First-principles data

[GGA-PBE] Ti3Mo3C5 (space group Cm): atomic volume = 11 A^3/atom
[PET-OMat-S (machine-learned potential)] 4H-carborundum, at a pressure of 6 GPa: atomic volume = 10 A^3/atom [expt.: SiC (R3m) at ambient pressure: volume = 10.36 Å³/atom (diffraction)]